Computed values

Calculations on ilmenite-type ZnSiO₃ (R-3) (at 4.5 GPa) with DFT-PBEsol yield an atomic volume of 8.9 Å³/atom. In the lab, ZnSiO3 (C2/c) at ambient pressure shows a volume of 11.05 Å³/atom (diffraction). With PET-OMat-S (machine-learned potential), we obtain for SiGe (P3m1) (under uniaxial strain of +1.5% in the [0001] direction) an atomic volume of 22.2 Å³/atom. With DFT-PBEsol, we obtain for BaCaMn2Bi4 (P4mm) (-2% biaxial strain in the (100) plane) (remark: not the ground state) an atomic volume of 27.7 Å³/atom. With AM05, we obtain for antiperovskite Ti₃InC an atomic volume of 14.8 Å³/atom. With SevenNet-0 (machine-learned potential), we obtain for the bismuth tungsten oxide Bi₂WO₆ (Aea2) (under uniaxial strain of -0.8% in the [001] direction) an atomic volume of 14.4 Å³/atom. Measurements on unstrained Bi2WO6 (Pca21) find a volume of 13.53 Å³/atom (296 K, diffraction). With DFT-PBE, we obtain for LiMoP₂O₈ (P2₁/c) (under uniaxial strain of -4.5% in the [100] direction) an atomic volume of 12.2 Å³/atom. Calculations on α-Sn (Fd-3m) (-0.8% uniaxial strain along [001]) with PET-OMAD-S (machine-learned potential) yield an atomic volume of 34.7 Å³/atom. Experiment gives unstrained Sn (Fd-3m) a volume of 34.19 Å³/atom (diffraction). Calculations on HfSnSSe₃ (P3m1) (at 1.5 GPa) with PBE+D3(BJ) yield an atomic volume of 23.2 Å³/atom. With DFT-PBE, we obtain for SnSi₃O₈ (Immm) an atomic volume of 9.2 Å³/atom. With PET-OMat-S (machine-learned potential), we obtain for the lead tin selenide PbSnSe₂ (R-3m) (at 2 GPa) an atomic volume of 27.8 Å³/atom. Calculations on SnGeSi₂O₈ (Pmmm) with rigid-ion Morse (force field) yield an atomic volume of 9.5 Å³/atom. Calculations on GaAlNP (P3m1) (+1.6% biaxial strain in the (0001) plane) with DFT (LDA) yield an atomic volume of 15.3 Å³/atom. With DFT-PBE, we obtain for the potassium chloride KCl an atomic volume of 32.5 Å³/atom. As measured, it has a volume of 31.08 Å³/atom (298 K, diffraction). With DFT-PBEsol, we obtain for the Ti-Nb-Cu compound TiNbCu₄ (Amm2) (-1% (001) biaxial strain) an atomic volume of 13.1 Å³/atom. With DFT-r2SCAN, we obtain for FeB-type HfSi (under uniaxial strain of -1% in the [100] direction) an atomic volume of 16.8 Å³/atom. As measured, unstrained HfSi (Pnma) has a volume of 16.97 Å³/atom (diffraction). Calculations on the strontium cerium oxide SrCeO₃ (P3m1) (+0.8% (0001) biaxial strain) with PBE+D3 yield an atomic volume of 15.5 Å³/atom.